Simulation summary

According to r²SCAN, Zr2ScPt3Pd3In3 (Imm2) has a volume of 17.8 Å³ per atom.
According to r²SCAN0, rutile SnO2 (P42/mnm, tetragonal) ((100) in-plane biaxial strain of -2.4%) has a volume of 11.6 Å³ per atom. Measurements on unstrained SnO2 (P42/mnm) find a volume of 11.92 Å³/atom (diffraction).
At the BLYP+D3 level, stannite Cu2CdSnSe4 (I-42m, tetragonal) (under uniaxial strain of +4.5% in the [001] direction) shows a volume of 25.1 Å³ per atom. In the lab, unstrained Cu2CdSnSe4 (I-42m) shows a volume of 24.26 Å³/atom (diffraction).
At the PBEsol level, Ni4 Sn1 Zr1 (F-43m, cubic) shows a volume of 13.3 Å³ per atom.
According to SOGGA11, antiperovskite Co3CuN has a volume of 10.6 Å³ per atom.
At the PET-MAD-S 1.6 (machine-learned potential) level, NbPtAl (F-43m) shows a volume of 18.5 Å³ per atom.
According to r²SCAN, Ag2Ga3Al3 (R32) has a volume of 17.0 Å³ per atom.
At the N12 level, Mo2 Ru1 (Fd-3m, cubic) shows a volume of 15.4 Å³ per atom.
According to PBEsol, NaLi2Sb (R3m) has a volume of 24.5 Å³ per atom.
At the r²SCAN level, Au1 Mg1 Zr2 (P4mm, tetragonal) shows a volume of 21.1 Å³ per atom.
According to MACE-MPA-0 (machine-learned potential), Cd1 Se2 Te6 Zn7 (Pmm2, orthorhombic) has a volume of 29.1 Å³ per atom.
At the PBEsol+D3(BJ) level, SrCaBi2O6 (R3) (-2.25% biaxial strain in the (10-10) plane) shows a volume of 14.4 Å³ per atom.
At the r²SCAN level, Ge3 O8 Sn1 (Cmmm, orthorhombic) shows a volume of 10.0 Å³ per atom.
At the PBEsol level, Al1 Bi1 La1 O6 Ru1 (R3, rhombohedral) (at 6 GPa) shows a volume of 11.1 Å³ per atom.
At the GFN1-xTB (tight binding) level, Ga6 In1 P7 (Imm2, orthorhombic) ((001) in-plane biaxial strain of +1.6%) shows a volume of 23.2 Å³ per atom.
According to r²SCAN+D4, As1 P1 (P-3m1, trigonal) (at 4 GPa) has a volume of 19.8 Å³ per atom.
According to optPBE-vdW, Al1 In4 N5 (R3m, rhombohedral) has a volume of 15.1 Å³ per atom.
At the MS1 level, As1 In2 P1 (R3m, rhombohedral) shows a volume of 27.4 Å³ per atom.
According to r²SCAN, Ir4Sb4TeSe3 (R3) has a volume of 20.7 Å³ per atom.
According to HISS, TaTiC (Cm) has a volume of 13.2 Å³ per atom.
According to r²SCAN+rVV10, r-BS (R-3m, rhombohedral) has a volume of 13.7 Å³ per atom.
At the PBEsol level, Ti2PdNi3Al2 (P-4m2) shows a volume of 13.0 Å³ per atom.
At the MACE-MPA-0 (machine-learned potential) level, Cu2 Rb2 S1 Se1 (Amm2, orthorhombic) shows a volume of 32.5 Å³ per atom.
At the r²SCAN level, Ca1 Cl1 O2 Sb1 (P21/m, monoclinic) ((001) in-plane biaxial strain of +2%) shows a volume of 19.6 Å³ per atom.